{"compound": "Nb4Ru4CN3", "space_group": "P-1", "method": "HSE06", "remark": "doubtful: it includes the strain energy of another functional's geometry", "energy relative to the I4mm ordering [meV atom⁻¹]": -7.123}
{"compound": "CNb2", "space_group": "P-3m1", "system": "ε_biax = +2% in the (11-20) plane", "method": "PBEsol", "density of electronic states g(E) within roughly 0.2 eV on either side of the Fermi level [states/eV per atom]": 0.472, "mean Fermi velocity ⟨vF⟩ [10⁵ m/s]": 2.780, "E_strained − E_unstrained [meV atom⁻¹]": 15.25, "⟨σ∥⟩ (tension positive) [GPa]": 8.664}
{"compound": "C14H18Br2At2N2", "space_group": "P-1", "method": "HSE06", "calculated minimum direct energy gap [eV]": 3.539}
{"compound": "NaCaLuH6", "space_group": "P-6", "method": "BEEF-vdW", "formation energy [eV per atom]": -0.49}
{"compound": "CaFe4LaSi4", "space_group": "P4/mmm", "system": "at the lattice parameters of CaLaFe4Ge4", "method": "AM05", "density of electronic states g(E) within roughly 0.2 eV on either side of the Fermi level [states/eV per atom]": 0.926}
{"compound": "C5H14ClN3", "space_group": "P21/c", "system": "pressure: 6 GPa", "method": "DSH", "calculated VBM–CBM gap [eV]": 7.66}
{"compound": "KBaTa2O6", "space_group": "Fm-3m", "method": "PBEsol", "lowest optical phonon frequency at Γ (imaginary shown as negative) [1/cm]": 126.4}
{"compound": "Al5IrPdSr", "space_group": "Imm2", "method": "HLE17", "calculated VBM–CBM gap [eV]": 0.00}
{"compound": "La3CuZrS7", "space_group": "P63", "system": "-1.2% biaxial strain in the (10-10) plane", "method": "PET-MAD-S 1.6 (machine-learned potential)", "remark": "doubtful", "E_strained − E_unstrained [meV atom⁻¹]": 1.612, "⟨σ∥⟩ (tension positive) [GPa]": -0.840}
{"compound": "Br4Cl2Ge3", "space_group": "P-3m1", "method": "r2SCAN+rVV10", "remark": "doubtful", "direction-averaged hole mass mh (harmonic mean) [mₑ]": 3.439}
{"compound": "PdCoSi4", "space_group": "R-3m", "method": "MACE-MPA-0 (machine-learned potential)", "mean atomic volume [Å^3/atom]": 14.5}
{"compound": "LaNO2Zr", "space_group": "Pmma", "method": "PBEsol", "formation energy [eV per atom]": -2.75}
{"compound": "BaFNaTe", "space_group": "P4/nmm", "method": "HSE06", "calculated VBM–CBM gap [eV]": 3.46}
{"compound": "MgCN2", "space_group": "R-3m", "method": "HSE06", "lattice constant a [Å]": 3.275, "c [Å]": 14.09, "crystal density [g cm⁻³]": 2.448, "average nearest-neighbor distance ⟨dNN⟩ [Å]": 1.465, "minimum first-shell distance around N [Å]": 1.219, "largest N–ligand distance in the first coordination shell [Å]": 1.219, "measured": "a = 3.273, c = 14.128 Å (powder X-ray diffraction)"}
{"compound": "CaV2O6", "space_group": "P-31m", "method": "r2SCAN", "calculated VBM–CBM gap [eV]": 2.04}
{"compound": "Ca3O14Sc3Si2Ta", "space_group": "P321", "method": "HSE06", "electron band mass [mₑ]": 4.59}